DFT results

crystal	symmetry	system	theory	volume [Å³/atom]	lab value
β-tridymite SiO2	P63/mmc	+1.2% uniaxial strain along [11-20]	r2SCAN meta-GGA	17.0	unstrained SiO2 (P63/mmc): volume = 15.23 Å³/atom (diffraction)
SnPbO₂	P4mm, no. 99	(001) plane strained biaxially by +1.2%	rev-vdW-DF2	19.2	-
W₂NCl₈	P1̄, no. 2	(001) plane strained biaxially by +1%	rev-vdW-DF2	24.7	-
Ti4O5	I4/m	at 6 GPa	GFN1-xTB (tight binding)	9.6	-